Calculated properties

Compound & Space group & System & Theory & Result & experimental value \\
\hline
InLiK$_2$P$_2$ & #72 & - & r2SCAN+rVV10 & mass that the first step takes up as O2 14.0 % & - \\
GaLi$_3$P$_2$ & #115 & - & r2SCAN+rVV10 & net magnetic moment 0.00 μB/atom & - \\
VCrSr$_2$O$_6$ & #225 & - & HSE06 hybrid DFT & formation energy -2.72 eV/atom & - \\
MgNiO2 & P4/mmm & transition: Néel & PBE force theorem, mean field & mean-field Néel temperature by the force theorem 879 K & - \\
TaTiCrO$_6$ & #8 & - & r2SCAN meta-GGA & shear modulus 109 GPa; Young's modulus 279 GPa & - \\
CuCaN & #139 & spin polarization neglected & HSE06 hybrid DFT & volume 16.3 Å³/atom & - \\
CuZrSi$_2$ & #129 & - & DFT (PBE) & volume 15.6 Å³/atom & - \\
ordered HgBr$_{0.5}$Cl$_{0.5}$ & #198 & - & HSE06 hybrid DFT & calculated least direct gap 3.43 eV & - \\
EuSO4 & Pnma & - & r2SCAN+U, with Eu²⁺ and U = 5 eV & position of the lowest empty 4f level by r2SCAN+U 13.4 eV; position of the highest filled 4f level by r2SCAN+U 2.4 eV & - \\
ZnNi$_2$Sm & #166 & - & DFT (PBE) & shear modulus 45 GPa; Young's modulus 119 GPa & - \\
ThCs$_2$Cl$_6$ & #164 & - & r2SCAN0 & volume 34.2 Å³/atom & volume 33.68 Å³/atom (diffraction) \\
InIr$_2$Y$_2$ & #127 & - & DFT (PBE) & formation energy -0.67 eV/atom & - \\